First-principles data

- As1 Bi1 Sr3 in Pm-3m, no. 221: CHGNet 0.3.0 (machine-learned potential) volume 39.6 Å³ per atom
- hcp rhenium: PW91 volume 14.9 Å³ per atom [measured: volume 14.71 Å³/atom (diffraction)]
- α-plumbous oxide: vdW-DF2 volume 24.2 Å³ per atom [measured: volume 19.88 Å³/atom (300 K, diffraction)]
- ordered Mg0.5Zn0.5O in P3m1, no. 156, ordering with P3m1 symmetry, 38% of pairs unlike: rigid-ion Morse (force field) volume 11.8 Å³ per atom